Simulation summary

NaLiPdF6 in P312 by r²SCAN (remark: without LO-TO splitting) => ω_max(Γ) 601 1/cm
Re3Se4Te2 in P-3m1 by rVV10 (remark: without LO-TO splitting) => ω_max(Γ) 207 1/cm
AlB2-type ScZn2, -1% (0001) biaxial strain by HSE06 (remark: without LO-TO splitting) => ω_max(Γ) 227 1/cm
double perovskite cesium sodium indium chloride by PBEsol+D4 (remark: without LO-TO splitting) => ω_max(Γ) 292 1/cm; vs observed: highest zone-centre phonon 292 cm⁻¹ (powder, Raman spectroscopy)
ordered Cd0.6Mg0.4S0.2Te0.8 in R3m by r²SCAN (remark: without LO-TO splitting) => ω_max(Γ) 360 1/cm
Au4CaSb2 in R-3m by r²SCAN (remark: without LO-TO splitting) => ω_max(Γ) 158 1/cm
ordered CdS0.4Se0.6 in R3m, +1% (0001) biaxial strain by PBEsol (remark: without LO-TO splitting) => ω_max(Γ) 283 1/cm
ordered Cd0.4Zn0.6O in Cm by MACE-MPA-0 (machine-learned potential) (remark: without LO-TO splitting) => ω_max(Γ) 503 1/cm
ordered Hg0.5Zn0.5S in Cm by r²SCAN (remark: without LO-TO splitting) => ω_max(Γ) 322 1/cm
AgLi2PS4 in I-42m, +6.75% shear strain between [100] and [001] by PBEsol (remark: without LO-TO splitting) => ω_max(Γ) 525 1/cm
CaHf2Ir2 in I4/mmm by HISS (remark: without LO-TO splitting) => ω_max(Γ) 210 1/cm
CdHg3Te4 in R3m, at 1.5 GPa by Stillinger-Weber (force field) (remark: without LO-TO splitting) => ω_max(Γ) 204 1/cm